DFT results

DSH run on Cd2InGa3O8 in R-3m finished: theoretical electronic band gap = 4.09 eV
PET-OMAD-S (machine-learned potential) run on AuRb2Cl in No. 63, +2.4% uniaxial strain along [010] finished: volume per atom = 36.0 Å^3/atom
OFR2 run on TiZrHfSeS5 in No. 8 (remark: doubtful: it includes the strain energy of another functional's geometry) finished: excess enthalpy over a mechanical mixture of Cm HfZrTiS6 and Cm HfZrTiSe6 = 1.244 meV per atom
PET-OMAD-S (machine-learned potential) run on ZrS (zirconium monosulfide) in No. 129 finished: volume per atom = 17.2 Å^3/atom [experiment: volume = 19.88 Å³/atom (diffraction)]
r2SCAN meta-GGA run on Zn3Hg2S2Te3 in No. 160, +1.5% shear strain between [1-100] and [11-20] (remark: without LO-TO splitting) finished: maximum zone-center phonon frequency (no LO-TO splitting) = 308 cm-1
DFT (PBEsol) run on CdO in R3m finished: volume per atom = 16.1 Å^3/atom [experiment: CdO (Fm-3m): volume = 12.94 Å³/atom (diffraction)]
HSE06 hybrid DFT run on GaGd3O in No. 115 finished: volume per atom = 21.6 Å^3/atom
WC run on In3SbSeS in No. 63 finished: DOS within ~0.4 eV of EF = 0.328 states/eV per atom
BEEF-vdW run on CdHg2S2Se in R3m finished: elastic stiffness c44 = 11.03 GPa, polycrystalline Poisson's ratio ν (Hill average) = 0.363, polycrystalline longitudinal elastic wave velocity vl = 3.091 km s⁻¹, transverse sound velocity vt of the polycrystalline aggregate = 1.433 km s⁻¹, Debye temperature ΘD from the average sound velocity = 156.8 K
r2SCAN meta-GGA run on AlAcLi2Se3S in No. 8 finished: static relative permittivity = 12.7
HSE06 hybrid DFT run on Ag5Ge in No. 12 finished: theoretical electronic band gap = 0.00 eV
SCAN+rVV10 run on Sc2SbTe in No. 160 finished: volume per atom = 25.4 Å^3/atom
PET-MAD-S 1.6 (machine-learned potential) run on RhZr2Mg in No. 99 finished: min. optical phonon freq. at Γ (imag. as negative) = 124.2 cm-1
PET-OMAD-S (machine-learned potential) run on Pt2SSe in No. 115 (remark: without LO-TO splitting) finished: maximum zone-center phonon frequency (no LO-TO splitting) = 417 cm-1
HSE06 hybrid DFT run on 3R-silver indium oxide, -1.2% uniaxial strain along [1-100] finished: theoretical minimum vertical band gap = 2.523 eV, total energy per atom referenced to zero strain = 0.972 meV per atom, σ_uniaxial (tensile > 0) = -1.753 GPa [experiment: unstrained AgInO2 (3-layer polytype, R-3m): smallest direct gap = 3.0 eV (powder, diffuse reflectance)]
DFT-LDA run on K2MgBr2I2 in I4/mmm finished: Γ-point frequency of the computational cell's topmost phonon branch = 255.9 cm-1